Simulation summary

When Ge2SbBiS5 (space group P3m1) is calculated with DFT-PBE, the CBM effective mass is 0.24 m_0.
We ran DFT-PBE on PbZnSSe (space group R3m) (remark: without LO-TO splitting) and found that its ω_max(Γ) is 298 cm⁻¹.
We ran WC on Ru2Ba3KO9 (space group P63/mmc) and found that its net magnetization is 0.3 μB/atom.
We ran WC on hcp nickel (space group P63/mmc) and found that its lowest ω_opt(Γ) (< 0 if imaginary) is 165.4 cm⁻¹.
When ordered MnHg0.5Cd0.5 (space group Fm-3m) (+2.4% [111] uniaxial strain) is calculated with DFT-PBE, the DOS near E_F (about ±0.2 eV) is 0.583 states/eV per atom, the avg. Fermi velocity v_F is 4.133 10⁵ m/s, the largest atomic spin magnetic moment is 3.792 μ_B, the strain energy is 4.220 meV per atom and the uniaxial stress (tension positive) is 3.132 GPa.
We ran DFT (r2SCAN) on PbAl (space group C2/m) and found that its DOS near E_F (about ±0.2 eV) is 0.416 states/eV per atom and its avg. Fermi velocity v_F is 11.86 10⁵ m/s.
When AlGa2N3 (space group P3m1) is calculated with DFT (LDA), the calculated lowest direct bandgap is 2.320 eV. Experiment gives AlGa2N3 (alloy, P63mc) a band gap of 4.09 eV (film, photoluminescence peak).
We ran DFT (LDA) on In2TeP (space group Imma) (pressurized to 2 GPa) and found that its DOS near E_F (about ±0.2 eV) is 0.192 states/eV per atom.
We ran TPSS on TiWSi4 (space group Amm2) (-2.4% biaxial strain in the (001) plane) (remark: doubtful) and found that its strain energy is 15.22 meV per atom.
When rhombohedral bismuth ferrite is calculated with DFT (r2SCAN) (remark: doubtful), the CBM effective mass is 4.27 m_0.
We ran revPBE on ordered Mg0.25Cd0.75Te (space group P3m1) and found that its shear modulus (VRH average) is 10.48 GPa, its Young's modulus (Voigt–Reuss–Hill average) is 28.06 GPa, its c11 is 45.85 GPa, its c12 is 24.94 GPa and its c13 is 17.66 GPa.
When Cr2O3 (chromia) (space group R-3c) is calculated with LAK (remark: not the ground state), the net magnetization is 1.2 μB/atom.
When Ni7Pd (space group Fm-3m) is calculated with DFT-PBEsol, the net magnetization is 0.6 μB/atom.
When InGaAl2N4 (space group Pm) is calculated with WC, the hole effective mass (harmonic mean over directions) is 0.533 m_0.
We ran PW91 on wurtzite cadmium selenide and found that its shear modulus (VRH average) is 14.89 GPa, its Young's modulus (Voigt–Reuss–Hill average) is 40.31 GPa, its c11 is 66.94 GPa, its c12 is 38.46 GPa and its c13 is 31.75 GPa. Measurements on CdSe (P63mc) find a shear modulus of 15.3 GPa, a Young's modulus of 42 GPa, a C11 of 74.6 GPa, a C12 of 45.2 GPa and a C13 of 39.3 GPa (single crystal, 298 K).
When CsCdI2Br (space group C2) is calculated with DFT-PBEsol, the formation energy from the elements is -1.2 eV per atom.